| compound | space group | system | method | volume [Å^3/atom] | experiment |
|---|---|---|---|---|---|
| tetragonal Zr9Pd11 | I4/m | at 16 gigapascals | EAM (force field) | 17.6 | - |
| C7H6N4Se | P-1 | - | r2SCAN+D3(BJ) | 10.7 | - |
| orthorhombic Ga2TeSe | Ima2 | -1.5% (001) biaxial strain | PBEsol | 23.8 | - |
| monoclinic Hf3TaSiGe | C2 | - | r²SCAN | 18.1 | - |
| orthorhombic Ti3IrPd2Ge2Si | Amm2 | - | r²SCAN | 15.1 | - |
| hexagonal ScTiNi4Al2 | P-6m2 | - | TM | 13.6 | - |
| cubic tristrontium tungstate | Fm-3m | at 3 gigapascals | r²SCAN | 15.1 | - |
| LaPtAuGa2 | P4/nmm | - | r²SCAN | 20.2 | - |
| monoclinic Ba2Pt2Au2BiAsSb2 | Pm | - | MACE-MPA-0 (machine-learned potential) | 25.8 | - |
| C2I4O2Pt2 | C2/c | at 4 GPa | r2SCAN+D3(BJ) | 23.5 | - |
| monoclinic C26H16S2 | P2_1/c | - | rVV10 | 10.1 | volume = 10.47 Å³/atom (296 K, diffraction) |
| Te | C2/c | - | rev-vdW-DF2 | 37.0 | Te (P3121): volume = 33.94 Å³/atom (diffraction) |
| tetragonal Ir4MgZnTi2 | I4/mmm | - | r²SCAN | 14.4 | - |
| tetragonal InTe | I4/mcm | -0.8% biaxial strain in the (100) plane | PBEsol | 30.2 | unstrained InTe (Fm-3m): volume = 29.22 Å³/atom (diffraction) |
| Ti2Cr2AlC3 | P63/mmc | - | MACE-MPA-0 (machine-learned potential) | 10.6 | - |
| tetragonal Ni5CuGa4 | P4/mmm | -0.8% (001) biaxial strain | PET-OMAD-S (machine-learned potential) | 11.6 | - |